Formula & Symmetry & Case & experimental value & Functional & Remark & Result \\
\hline
PdMgO3 & P6322, no. 182 & - & - & PBEsol & - & C13 63.65 GPa; C33 362.1 GPa; C44 32.47 GPa; VRH Poisson's ratio 0.317; vL (polycrystal) 5.928 km s⁻¹; vt (polycrystal) 3.068 km s⁻¹ \\
Zn3CdSe3Te & Cm, no. 8 & +1.5% uniaxial strain along [001] & - & HSE06 & - & a-axis lattice constant 15.58 Å; unit-cell edge length b 4.140 Å; c-axis lattice parameter 7.358 Å; calculated density 5.339 g/cc; average nearest-neighbour interatomic distance 2.538 Å; shortest Te–X distance (X in the first shell) 2.612 Å \\
Ni2In-type SrF2 & - & - & SrF2 (Fm-3m): formation enthalpy = -1214.6 kJ/mol (298 K) & r2SCAN & - & E_f -4.12 eV per atom \\
ordered Ga0.5Al0.5N & R3m, no. 160 & - & - & PBEsol & - & lowest optical phonon frequency at Γ (imaginary shown as negative) 112.9 cm⁻¹ \\
Au2CaGe2 & I4/mmm, no. 139 & on the lattice of CaPd2Ge2 & - & r2SCAN & - & electrical resistivity at 300 K 15.6 μΩ-cm \\
La2Co2Al & Immm & - & - & r2SCAN & - & atomic volume 20.6 Å³/atom \\
PtSrBaO3 & C2/m, no. 12 & - & - & LDA & - & calculated direct band gap 0.776 eV \\
PbFe & P6/mmm, no. 191 & - & - & r²SCAN+rVV10 & - & E_f 0.31 eV per atom \\
SbAsO4 & I41md & - & - & PET-OMat-S (machine-learned potential) & - & lowest optical phonon frequency at Γ (imaginary shown as negative) -114.4 cm⁻¹ \\
PtSbSe & Pmn21 & - & - & HSE06 & - & calculated VBM–CBM gap 0.00 eV \\
Al3Ru4W & I4/mmm, no. 139 & - & - & HSE06 & - & calculated VBM–CBM gap 0.00 eV \\
Al3Pd2Y & P6/mmm, no. 191 & - & - & TPSS & - & atomic volume 17.5 Å³/atom \\
Sr4SbBiO & I4mm & - & - & r2SCAN & - & lowest optical phonon frequency at Γ (imaginary shown as negative) 59.71 cm⁻¹; relative permittivity εr (electronic contribution, averaged over directions) 7.594; direction-averaged n(0) 2.756 \\
GaZnTi2 & I4/mmm, no. 139 & on the lattice of Ti2ZnSn & - & r2SCAN & - & density of electronic states g(E) within roughly 0.2 eV on either side of the Fermi level 0.945 states/eV per atom; Fermi velocity averaged over the Fermi surface 3.368 10⁵ m/s; free-carrier plasma energy averaged over all directions 4.263 eV; intraband plasma frequency ωp (E ∥ ab) 4.487 eV; intraband plasma frequency ωp (E ∥ c) 3.775 eV; (ρλ)_avg over directions 10.22 10⁻¹⁶ Ω m² \\
FeB-type HfSi & - & - & - & r2SCAN & - & electrical resistivity at 300 K 18.2 μΩ-cm \\
SnMg2GeN4 & Pmn21, no. 31 & -0.5% uniaxial strain along [100] & - & r2SCAN & - & ε(0) 9.1 \\
monoclinic NO2 & - & at 2 GPa & NO2 (P21/c) at ambient pressure: volume = 13.54 Å³/atom (228 K, diffraction) & r²SCAN+D3(BJ) & - & atomic volume 11.3 Å³/atom \\
V2Pd & P4/nmm & - & - & PBEsol & without LO-TO splitting & maximum zone-center phonon frequency (no LO-TO splitting) 329 cm⁻¹ \\
Cd3ZnSe3Te & Pm & - & - & r2SCAN & - & calculated direct band gap 1.142 eV \\
PdIn2 & Fm-3m & - & - & LDA & - & lowest optical phonon frequency at Γ (imaginary shown as negative) 135.7 cm⁻¹ \\
D019 SnFe3 & P63/mmc, no. 194 & +1% uniaxial strain along [1-100] & - & HSE06 & - & calculated VBM–CBM gap 0.00 eV \\
AlNi4Rh2Ge5 & I4/mmm, no. 139 & - & - & PBEsol & without LO-TO splitting & maximum zone-center phonon frequency (no LO-TO splitting) 303 cm⁻¹ \\
AgCsI2 & P4/nmm, no. 129 & - & - & PBEsol & - & atomic volume 40.5 Å³/atom \\
CuPdIn & C2/m & - & - & PBEsol & without LO-TO splitting & maximum zone-center phonon frequency (no LO-TO splitting) 198 cm⁻¹ \\
zinc blende BeS & F-43m, no. 216 & - & - & PBEsol & - & relative permittivity εr (electronic contribution, averaged over directions) 5.384; direction-averaged n(0) 2.320; birefringence (ne − no) 0.000 \\
MgCoMn3O8 & P63mc & - & - & PBEsol & not the ground state; doubtful: the gap is so narrow that the bands may be inverted & electron effective mass m* 3.09 m0 \\
AlGaIn2P4 & Cm, no. 8 & - & Al0.25Ga0.25In0.5P (alloy, F-43m): band gap = 2.25 eV (disordered alloy, at direct-indirect crossover composition) & HSE06 & - & calculated VBM–CBM gap 2.06 eV \\
RuTi2B2 & P4/mbm, no. 127 & - & - & optB86b-vdW & - & density of electronic states g(E) within roughly 0.2 eV on either side of the Fermi level 0.213 states/eV per atom \\
cinnabar-type HgSe & P3121, no. 152 & on the lattice of CdSe & - & HSEsol & - & ω_max(Γ) of the simulation cell 225.3 cm⁻¹ \\
Th3P4-type Hf3N4 & - & +1.5% uniaxial strain along [110] & - & r2SCAN & - & lowest optical phonon frequency at Γ (imaginary shown as negative) 88.13 cm⁻¹ \\
IrTi2Si5 & C222, no. 21 & - & - & WC & doubtful: it includes the strain energy of another functional's geometry & E_f -0.55 eV per atom \\
Al4Au4VNb3 & C2/m, no. 12 & - & - & r2SCAN & - & calculated density 10.28 g/cc; average nearest-neighbour interatomic distance 2.662 Å; a-axis lattice constant 13.90 Å; unit-cell edge length b 4.436 Å; c-axis lattice parameter 7.714 Å; lattice parameter β (conventional cell) 123.7 deg \\